| crystal | symmetry | observed | functional | V/N [Å3/atom] |
|---|---|---|---|---|
| ZnCa₂N₂ | I4/mmm, No. 139 | volume = 16.26 Å³/atom (diffraction) | PBE | 16 |
| magnesium hydroxide | Cmc2₁, No. 36 | Mg(OH)2 (P-3m1): volume = 8.20 Å³/atom (diffraction) | r²SCAN+U+rVV10 | 8 |
| Be₃NiFe₂ | R3̄m, No. 166 | - | r2SCAN | 9 |
| SrMoN2 | P4/nmm | - | r2SCAN | 15 |
| Pd₂BiAgO₆ | Cmmm, No. 65 | - | r²SCAN+rVV10 | 13 |
| TiMnO₄ | P2₁/m, No. 11 | - | r²SCAN+U | 11 |
| GaCsF₄ | I4₁/amd, No. 141 | - | HSE06 | 25 |
| KTl5S3 | R3 | - | r²SCAN+rVV10 | 31 |
| C16 NiZr₂ | - | volume = 18.47 Å³/atom (diffraction) | r²SCAN+rVV10 | 18 |
| Ir₂KB | P4/mmm, No. 123 | - | r2SCAN | 22 |
| iron tetraboride | P4₂/nmc, No. 137 | FeB4 (Pnnm): volume = 7.28 Å³/atom (diffraction) | PBE | 7 |
| Cs2CdBr4 | Fd-3m | Cs2CdBr4 (Pnma): volume = 40.60 Å³/atom (diffraction) | PBE | 47 |